At the DFT-r2SCAN level, InAg (Pnma, #62) shows a volume of 21 Å3/atom. According to r2SCAN+U, Fe17O18 (P-1, #2) has a volume of 10 Å3/atom. According to DFT-r2SCAN, half-Heusler CuMgSb (F-43m, #216) has a volume of 20 Å3/atom. In experiments on it, the volume is 19.55 Å³/atom (diffraction). According to DFT-r2SCAN, Zn3CuPd (Pnma, #62) has a volume of 13 Å3/atom. At the DFT-r2SCAN level, GaNb3C2 (P63/mmc, #194) shows a volume of 13 Å3/atom. According to r2SCAN+rVV10, AgYTe2 (P-421m, #113) has a volume of 29 Å3/atom. At the DFT-r2SCAN level, Fe14VGe (Cmmm, #65) shows a volume of 12 Å3/atom. According to HSEsol, Na16Rb7CsSb8Se32 (I-42m, #121) has a volume of 32 Å3/atom. At the DFT-r2SCAN level, NbNaS2 (P63/mmc, #194) shows a volume of 18 Å3/atom. Measurements on it find a volume of 17.81 Å³/atom (diffraction). At the DFT-r2SCAN level, AgSrP (P63/mmc, #194) shows a volume of 23 Å3/atom. Experimentally, it has a volume of 23.09 Å³/atom (diffraction). According to DFT-r2SCAN, PtLu2N2 (I4/mmm, #139) has a volume of 14 Å3/atom. According to DFT-HSE06, BaIr2O6 (P-31m) has a volume of 15 Å3/atom. At the r2SCANh level, In16CdSr15O40 (P1, #1) shows a volume of 15 Å3/atom. According to DFT-r2SCAN, V12ZnAg11F72 (C2/m, #12) has a volume of 15 Å3/atom. At the PBE0 level, GaBe2CuS4 (I-42m, #121) shows a volume of 16 Å3/atom. At the r2SCAN+rVV10 level, CrVO4-type thallium(III) phosphate shows a volume of 13 Å3/atom. Measurements on it find a volume of 12.73 Å³/atom (diffraction). At the DFT-r2SCAN level, HoLi3P2 (P-3m1, #164) shows a volume of 16 Å3/atom. At the DFT-r2SCAN level, ZnAg3 (Cmce, #64) shows a volume of 16 Å3/atom. According to DFT-PBEsol, VIr3 (Pm-3m) has a volume of 14 Å3/atom. Experiment gives VIr3 (Pm-3m) a volume of 13.85 Å³/atom (diffraction). At the DFT-r2SCAN level, WTc2As12 (C2/c) shows a volume of 19 Å3/atom. At the DFT-r2SCAN level, Rh5Ta2Ge (Pbam, #55) shows a volume of 15 Å3/atom. At the DFT-r2SCAN level, GaNiLa2 (P21/m, #11) shows a volume of 25 Å3/atom. At the DFT-r2SCAN level, epsilon-niobium nitride shows a volume of 11 Å3/atom. Measurements on NbN (Fm-3m) find a volume of 10.52 Å³/atom (diffraction). According to DFT-PBEsol, Ni6Pr3Si2 (Im-3m, #229) has a volume of 16 Å3/atom. At the r2SCAN+rVV10 level, KAg2SbS4 (I-42m) shows a volume of 25 Å3/atom. Experiment gives KAg2SbS4 (I-42m) a volume of 25.01 Å³/atom (diffraction). According to DFT-r2SCAN, CdCuAgSiS4 (Pc, #7) has a volume of 21 Å3/atom. According to DFT-HSE06, Ni8Pb7SiI8O48 (P1, #1) has a volume of 14 Å3/atom. According to DFT-r2SCAN, Rh5Ti3 (Pbam, #55) has a volume of 14 Å3/atom. Measurements on it find a volume of 14.24 Å³/atom (diffraction). According to DFT-PBEsol, IrNiZr (Imma, #74) has a volume of 15 Å3/atom. According to r2SCAN+rVV10, Cr5Se8 (C2/m, #12) has a volume of 22 Å3/atom. At the DFT-r2SCAN level, Au2InGaO4 (P-3m1) shows a volume of 13 Å3/atom. At the optB86b-vdW level, Cu2Ta3 (I4/mmm, #139) shows a volume of 16 Å3/atom.